Calculated properties

- Zn$_{2}$SnGeO$_{6}$ (R3, No. 146): DFT (LDA) V/N 10.2 Å³ per atom
- BaCdAs$_{2}$O$_{7}$ (P-1, No. 2), biaxial ε$_{∥}$ = -1.5%, (001) plane: HSE06@PBE calculated electronic band gap 4.39 eV
- silver aluminate (AgAlO$_{2}$) (P6$_{3}$/mmc, No. 194): SevenNet-l3i5 (machine-learned potential) V/N 11.4 Å³ per atom; vs observed: volume 11.09 Å³/atom (diffraction)
- AlB5P6 (Amm2): PBE+D3(BJ) lattice parameter a 6.831 Å, unit cell dimension b 3.280 Å, c-axis length 17.50 Å, volumetric mass density 2.261 g/cm³, average distance from each atom to its closest neighbor 1.882 Å, shortest B–X distance (X in the first shell) 1.787 Å
- In3AlP2As2 (R3m), +0.75% uniaxial strain along [1-100]: PET-MAD-S 1.6 (machine-learned potential) V/N 25.7 Å³ per atom
- cubic La2O3 (Ia-3): PBE+D3 calculated E$_{g}$ (direct) 3.692 eV; vs observed: La2O3 (C-form, Ia-3): optical gap 5.6 eV (film, onset of strong absorption, UV absorption edge)
- CdZn$_{5}$S$_{6}$ (P3m1, No. 156): PW91 calculated electronic band gap 1.69 eV
- SiGe (Cm, No. 8): PET-OMat-S (machine-learned potential) lowest zone-center optical phonon frequency (negative if imaginary) 60.87 cm-1